Task: estimate the PBEsol result for Al₂TaTi₃N₂ (space group P3̄m1, trigonal) (-1% [112̄0] uniaxial strain).
Answer: calculated band gap Eg 0.0 eV

Q: What does DD-r²SCANH give for AlKO₂ (space group P6₃/mmc, hexagonal)?
A: The calculated band gap Eg is 8.0 eV.

Task: estimate the r2SCAN result for SnGe₇SeTe₇ (space group Cm, monoclinic).
Answer: calculated band gap Eg 0.3 eV

Task: estimate the PBEsol result for ZrNa₂SeO₆ (space group R3̄, rhombohedral).
Answer: calculated band gap Eg 1.7 eV

Task: estimate the HSE06 result for Hg₂Pb₂S₃Te (space group Pmmm, orthorhombic) (fixed Cd₂Hg₂S₃Te cell).
Answer: calculated band gap Eg 0.0 eV

Task: estimate the HSE06 result for Rh₄LaCaGe₄ (space group P4/mmm, tetragonal).
Answer: calculated band gap Eg 0.0 eV

Task: estimate the HSE06 result for BaS (space group P63/mmc) (+4.5% shear strain between [0001] and [11-20]).
Answer: calculated band gap Eg 2.9 eV
As measured, unstrained BaS (Fm-3m) has a band gap of 3.78 eV.

Q: What does B1WC give for ferroelectric orthorhombic HfO₂ (-0.75% [001] uniaxial strain)?
A: The calculated band gap Eg is 5.8 eV.
When unstrained HfO2 (monoclinic, P21/c) is measured, the band gap is 5.7 eV.

Task: estimate the r2SCAN result for CsGeBiI6 (space group P-31m).
Answer: calculated band gap Eg 0.6 eV

Q: What does LDA give for Sn₃SSe₅ (space group Cm, monoclinic) (remark: doubtful: the gap is so narrow that the bands may be crossed or inverted)?
A: The calculated band gap Eg is 0.0 eV.
As measured, Sn3SSe5 (alloy, P-3m1) has an optical gap of 1.41 eV (300 K, piezoreflectance).

Q: What does HSE06 give for Bi₅Ta₃In (space group P6/mmm, hexagonal) ((101̄0)-plane biaxial strain: -3%, cell clamped out of plane)?
A: The calculated band gap Eg is 0.0 eV.

Task: estimate the HSE06 result for RbIBr2 (space group R-3m) (+2.4% uniaxial strain along [0001], other dimensions held).
Answer: calculated band gap Eg 3.0 eV